We ran DFT-LDA on hexagonal NbKS2 (P-6m2) and found that its volume is 18.9 Å³/atom. Experimentally, NbKS2 (P63/mmc) has a volume of 19.65 Å³/atom (diffraction).
When ZnInAl3 (Cm) is calculated with HSEsol, the volume is 19.1 Å³/atom.
When orthorhombic ordered BeTe0.75Se0.25 (Amm2) is calculated with AM05, the volume is 21.9 Å³/atom.
When monoclinic La3AsPSe (C2/c) is calculated with r2SCAN+SOC, the volume is 28.7 Å³/atom.